Simulation summary

crystal & space group & case & functional & volume [A^3/atom] & measured \\
\hline
C14H10N4O4 & P-1 & -2.4% uniaxial strain along [100] & r2SCAN+D3(BJ) & 10.0 & unstrained C14H10N4O4 (P-1): volume 10.53 Å³/atom (298 K, diffraction) \\
Ga₂Si₂S₇ & #12 & - & GGA-PBEsol & 21.2 & - \\
InNi₂PdSb & #156 & (0001) plane strained biaxially by +1% & HSE06 & 16.5 & - \\
ordered TaSe₀.₂₅S₂.₇₅ & #6 & (010) plane strained biaxially by +2% & r2SCAN+D3(BJ) & 19.5 & - \\
PbBa₂Te₃ & #164 & (0001) plane strained biaxially by +1% & r²SCAN & 41.3 & - \\
Sc₂BaTe₄O₁₂ & #2 & -3.6% [100] uniaxial strain & PET-OMat-S (machine-learned potential) & 17.6 & - \\
Zn₃Cd₂S₃Se₂ & #160 & +1.6% [0001] uniaxial strain & SevenNet-l3i5 (machine-learned potential) & 24.1 & - \\
AlAg₂Ti & #123 & - & rMS-RPBEl & 16.7 & - \\